Computed values

formula; space group; system; functional; remark; cell volume per atom [Å^3/atom]; lab value
SnAl2Fe3; P-3m1; -; LDA; -; 12; -
Pb3Pt2; P-3m1; -; LDA; -; 23; -
Cd4MgPbSe4Te2; Pmm2; at 3 GPa; MACE-MPA-0 (machine-learned potential); -; 31; -
PbInS3; C2/m; -; r2SCAN+D3(BJ); -; 25; -
Al2GaIn3As6; Cm; +2.4% equibiaxial strain in (001); HSE06; -; 26; -
NiAs-type ZrTe; P63/mmc; -; r2SCAN; -; 24; volume 22.75 Å³/atom (diffraction)
IrLa2O5; I4/m; -; PBEsol; -; 14; -
Cu5Ni2; R-3m; -; PET-OMat-S (machine-learned potential); -; 11; -
Ga2Ir2Fe2TiZr; P-4m2; P-4m2 chemical order, 67% hetero-pairs; r2SCAN; -; 14; -
AlCrLu2O6; P4/mmm; -; PBEsol; not the ground state; 10; -
C3BrN; P21/m; under an applied pressure of 8 GPa; rev-vdW-DF2; -; 14; -
SnInBa2As; P21/m; -; r2SCAN; -; 35; -
LiTlTiF6; P312; +3% biaxial strain in the (0001) plane; PBEsol; -; 16; -
Na2PbSnO4; P-6m2; -; r2SCAN; -; 16; -
V2PdAsS4; P312; -; PET-MAD-S 1.6 (machine-learned potential); -; 17; -
C3H12AlN; R3m; -; HSE06+D3; doubtful: two programs disagree under rVV10; 9; -
ZrPdAuIn; F-43m; -; r2SCAN; -; 19; -
Sn2Cu2Ce; I4/mmm; -; PET-OMat-S (machine-learned potential); -; 22; -
Fe2P2O7; C2/m; -; PBEsol; -; 11; Fe2P2O7 (P21/c): volume 11.11 Å³/atom (298 K, diffraction)
Ti2MoAl; P4/mmm; -; PBEsol; -; 16; -
TlKBr2; R-3m; -; r2SCAN; -; 37; -
HfRe2S3Se2Te; Cm; -1.6% biaxial strain in the (001) plane; rev-vdW-DF2; -; 20; -
Co2Pd3; Cmmm; all spins aligned parallel; PBEsol; -; 13; -
Pd3Cu5Co; Imm2; under an applied pressure of 20 GPa; PBEsol; -; 11; -
SnHfS4; C2/m; +1.5% equibiaxial strain in (100); r2SCAN+D3(BJ); -; 23; -
TaTiO4; P2/c; -; PBEsol; -; 11; -
B1 InSb; -; -; PBEsol; -; 27; InSb (F-43m): volume 33.85 Å³/atom (diffraction)
Al3MnSr; Pm-3m; -; HSE06; -; 20; -
Sn2BiAuCu; P3m1; -; HISS; -; 23; -
GdLa6Se8; Fm-3m; -; r2SCAN; -; 30; -
Ge3Se4; C2/m; -1.6% equibiaxial strain in (010); MACE-MPA-0 (machine-learned potential); -; 23; -
CoGdGe3; I4mm; -; r2SCAN; -; 18; -